PtNi6Au (space group P4/mmm, No. 123), -0.75% biaxial strain parallel to (001)
functional: r2SCAN meta-GGA
density of states within about 0.2 eV of the Fermi level: 1.285 states/eV per atom
spin polarisation near the Fermi level: -75.88 %
largest spin moment on one atom: 0.794 μB

Hf3Ir2PdZnIn2 (space group Amm2, No. 38)
functional: GGA-PBEsol
density of states within about 0.2 eV of the Fermi level: 0.578 states/eV per atom

VNb2Cr2N5 (space group Imm2, No. 44)
functional: HSE06 hybrid DFT
calculated band gap: 0.0 eV

3C-AlN, under 12 GPa
functional: SevenNet-0 (machine-learned potential)
volume: 10 Å³/atom
lab value: AlN (P63mc) at ambient pressure: volume = 10.43 Å³/atom (diffraction)